First-principles data

| compound | symmetry | system | theory | result | measured |
|---|---|---|---|---|---|
| orthorhombic La₄Ga₆O₁₅ | #46 | - | r2SCAN with the gap of HSE06, with independent particles | extinction coefficient k of the film at 193 nm 0.29; 193 nm refractive index (RI) of the film 2.42 | - |
| tetragonal thallium gallium telluride | #140 | - | HSE06 | theoretical E_g^dir 0.90 eV | - |
| cubic barium stannate | - | temperature: 300 | HSE06 | κ_L along c at 300 K (HSE06, phonon BTE) 7.95 W/(m K) | thermal conductivity 9.7 W/(m K) (polycrystal, 95% dense, 295 K, from thermal diffusivity and heat capacity) |
| B3 beryllium telluride | - | temperature: 300, mass of: Be, mass: 84.0 | Boltzmann equation in the hybrid HSE06, with Be's mass set to 84 | ⟨κ_l⟩ (300 K, BTE, HSE06, one element assigned a different mass) 34.11 W/(m K); largest principal value of the HSE06 BTE lattice thermal conductivity tensor at 300 K after mass substitution on one element 34.11 W/(m K); lowest directional κ_L at 300 K from the HSE06 phonon Boltzmann transport equation with one element's mass modified 34.11 W/(m K); ratio of maximum to minimum directional lattice thermal conductivity at 300 K from the Boltzmann transport equation with HSE06 and a modified atomic mass for one element 1.00; average isotopically pure lattice thermal conductivity at 300 K (BTE, HSE06, atomic mass of one element changed) 35.88 W/(m K); phonon ⟨Γ/ω⟩ at 300 K (HSE06, BTE, modified mass for one element) 0.40 % | - |
| Zr5NiSn3 | P63/mcm | - | r²SCAN | theoretical energy band gap 0.00 eV | - |
| BeSnP2 | I-42d | - | an optimally tuned hybrid (PBE-based) | optimally tuned α_SR 21.6 %; spread of the Wannier function used for tuning 7.69 Å² | - |
| tetragonal ordered Mg₀.₂₅Zn₀.₇₅Te | #121 | - | PBEsol, with the gap widened to HSE06's | electronic part of the relative permittivity after widening the bandgap to that of HSE06 7.0; total (electronic + ionic) dielectric constant with the gap shifted to that of HSE06 9.8 | - |
| orthorhombic AgZnInTe₃ | #21 | - | r²SCAN | E_f -0.42 eV atom⁻¹ | - |
| GaGeTe | R-3m | - | r2SCAN+D4 | G 21 GPa; Young's modulus (Y) 52 GPa | - |
| orthorhombic CaNiIn₄ (150) | #63 | ISPIN = 1 | r²SCAN | surface energy per unit area 0.81 J/m^2 | - |
| minrecordite CaZn(CO₃)₂ | - | - | r²SCAN | net spin moment 0.00 μB per atom | - |
| triclinic VS₄I | #2 | - | r2SCAN+rVV10 | E_f -0.53 eV atom⁻¹ | - |
| orthorhombic Ho₃NTe₃ | #62 | - | HSE06 | mean atomic volume 28.9 Å3/atom | - |
| hexagonal LaPd₅ | #191 | - | r²SCAN | mean atomic volume 18.4 Å3/atom | volume 17.97 Å³/atom (diffraction) |
| hexagonal ScHf₅ (10-10) | #189 | - | r²SCAN | surface energy per unit area 1.82 J/m^2 | - |
| Bi2SeS2 | R-3m | - | AMSET without the carriers' screening of phonons (r2SCAN's bands fitted to HSE06's, with spin-orbit coupling) | μ_h (AMSET, 600 K) 6 cm²/Vs; p-type PF_max (AMSET, 600 K) 15.5 μW/(cm K²); AMSET thermopower at 600 K for 10¹⁹ cm⁻³ hole doping 511 μV K⁻¹; maximum p-type thermoelectric figure of merit at 600 K (assumed κ_L) 0.65; AMSET-calculated p-type mobility at 600 K along the axis with the second-highest mobility 6 cm²/Vs; polar optical phonon scattering rate of holes in the pure crystal at 600 K 284.2 per ps | - |
| orthorhombic TmCoGe | #62 | - | r²SCAN | mean atomic volume 17.0 Å3/atom | - |
| monoclinic Ca₂Mn₃O₈ | #12 | - | r2SCAN+U | Debye sound velocity 4.40 km/s; highest acoustic velocity v_max over all propagation directions 8.10 km/s; lowest elastic wave velocity along any direction 2.87 km/s; characteristic acoustic impedance of the polycrystalline material 30.8 MRayl; Cahill minimum thermal conductivity κ_min at 300 K 1.31 W/(m K) | - |
| Zr2ZnAl3 | P63/mmc | - | r2SCAN+rVV10 | mean atomic volume 17.2 Å3/atom | - |
| HgIn4P4S | R3m | - | AMSET without the carriers' screening of phonons (r2SCAN's bands fitted to HSE06's, with spin-orbit coupling) | polar optical phonon (POP) fraction of intrinsic hole scattering at 900 K 95 %; p-type power factor anisotropy at 900 K (AMSET, best-axis peak over worst-axis value at the same doping) 1.7; doping-optimised p-type AMSET power factor along the most favourable axis at 900 K 22.7 μW/(cm K²); p-type conductivity at p = 10¹⁹ cm⁻³ and 900 K (AMSET) 14 S/cm; hole drift mobility μ computed using AMSET at a carrier density of 10¹⁹ cm⁻³ and 900 K 9 cm²/Vs | - |
| HgAu2SiSe3S | Cm | - | HSE06 | theoretical E_g^dir 1.20 eV | - |
| tetragonal Nb₅S₄ | #87 | - | r²SCAN | minimum eigenvalue of the electron-phonon resistivity tensor ρ_e-ph at 300 K 76.47 μΩ·cm | - |
| zinc-blende magnesium oxide | - | - | r2SCAN+rVV10 | aa component of the lattice thermal conductivity tensor at 300 K (BTE with r2SCAN force constants) 128.82 W/(m K); component of the lattice thermal conductivity tensor along b at 300 K (DFT-r2SCAN, BTE) 128.82 W/(m K); phonon thermal conductivity along the c axis at 300 K from r2SCAN Boltzmann transport calculations 128.82 W/(m K); phonon MFP at 50% of cumulative κ_L at 300 K from the Boltzmann transport equation with r2SCAN 66.6 nm; isotope-pure κ_ph at T = 300 K, averaged over directions (BTE, r2SCAN) 145.51 W/(m K); proportion of heat-carrying phonon scattering due to four-phonon interactions in an r2SCAN BTE calculation at 300 K 4.1 % | MgO (Fm-3m): thermal conductivity 36 W/(m K) (filler material), thermal conductivity 53 W/(m K) (300 K, time-domain thermoreflectance) |
| defect chalcopyrite zinc thiogallate | - | - | derived from first-order quasi-harmonic phonons in HSE06 (with r2SCAN's k-mesh correction) | HSE06-calculated strength of the thermoelastic relaxation at 300 K 4.50 parts per thousand | - |